First-principles data

BaAg2Si2 (space group I4/mmm), on the lattice of BaAg2Ge2 by rev-vdW-DF2 → DOS near E_F (about ±0.2 eV) 0.370 states/eV per atom
ZrAuAl (space group F-43m) by DFT-HSE06 → theoretical E_g (direct) 0.878 eV
In₃BSbPAs₂ (space group Cm, #8) by PET-MAD-S 1.6 (machine-learned potential) → enthalpy of formation -0.02 eV atom⁻¹
hcp indium (space group P6₃/mmc, #194) by mBEEF → volume per atom 26.4 Å³ per atom; vs measured: In (I4/mmm): volume 26.02 Å³/atom (diffraction)
rock-salt InSe (space group Fm-3m), +1.5% biaxial strain in the (001) plane by DFT-HSE06 → lowest optical-branch frequency at the BZ center (negative for an imaginary mode) 64.47 1/cm
Ga₄Al₃N₇ (space group R3m, #160) by PET-OMAD-S (machine-learned potential) → enthalpy of formation -0.97 eV atom⁻¹
NiCuSb₂ (space group P-3m1, #164), (11-20) in-plane biaxial strain of +2% by DFT-PBEsol → lowest optical-branch frequency at the BZ center (negative for an imaginary mode) 108.8 1/cm
InGaSTe₂ (space group Cc, #9) by GW (G0W0@HSE06) → theoretical E_g (direct) 2.542 eV
ZrTi₃S₈ (space group R-3m, #166) by PET-OMAD-S (machine-learned potential) → elastic Debye temperature θ_D 356.9 K
MgY₃C (space group Pm-3m, #221) by HISS+SOC → DOS near E_F (about ±0.2 eV) 0.783 states/eV per atom
Ca₂PI (space group P-3m1, #164) by DFT-r2SCAN → hole effective mass (harmonic mean over directions) 0.875 m0
Ba₂Au₂AsP (space group Amm2, #38) by DFT-PBEsol (remark: doubtful: it relaxed to a cell whose proportions differ from the given one's by over 8%) → volume per atom 25.7 Å³ per atom